## half-Heusler HfNiSi, +2.25% uniaxial strain along [001]
RPBE results
volume per atom: 16.7 Å3/atom

## Y2O3 (No. 166)
PBE results
volume per atom: 26.4 Å3/atom
lab value: Y2O3 (Ia-3): volume = 14.91 Å³/atom (diffraction)